## BaPdPu2S4 (barium palladium plutonium sulfide) (Cmcm)
r2SCAN results
calculated least direct gap: 0.37 eV

## VAlTe2O8 (P21/c), r2SCAN+rVV10 optimized structure
evGW0 results
calculated least direct gap: 4.94 eV
experiment: band gap = 2.9 eV (UV-vis diffuse reflectance)

## MnAuBr4 (P-1)
HSE06 results
calculated least direct gap: 1.07 eV

## Pu2N2Se (P-3m1)
r2SCAN results
calculated least direct gap: 0.39 eV

## ZnSrAsF (P4/nmm)
GW (G₀W₀@r2SCAN) results
calculated least direct gap: 1.86 eV

## Ag2InAlO4 (silver indium aluminum oxide) (P-3m1)
GW (G₀W₀@r2SCAN) results
calculated least direct gap: 3.20 eV
quasiparticle weight at valence top: 0.76
quasiparticle weight at conduction bottom: 0.80
calculated band gap with spin-orbit coupling: 2.39 eV
calculated least direct gap with spin-orbit coupling: 3.18 eV

## Fe3(H2)4(PO4)2 (P-1)
HSE06 results
calculated least direct gap: 3.46 eV

## LuAsO4 (I41/amd)
GW (G₀W₀@r2SCAN) results
calculated least direct gap: 7.01 eV
quasiparticle weight at valence top: 0.79
quasiparticle weight at conduction bottom: 0.84
calculated band gap with spin-orbit coupling: 7.00 eV
calculated least direct gap with spin-orbit coupling: 7.00 eV